compound, space group, case, theory, result, expt.
Cd2SSe, P-4m2, -, HSE06@PBE, calculated band gap Eg 1.6 eV, -
antifluorite Rb2S, Fm-3m, -1.2% biaxial strain in the (110) plane, PBEsol, atomic volume 37 Å^3/atom, unstrained Rb2S (Fm-3m): volume 37.31 Å³/atom (diffraction)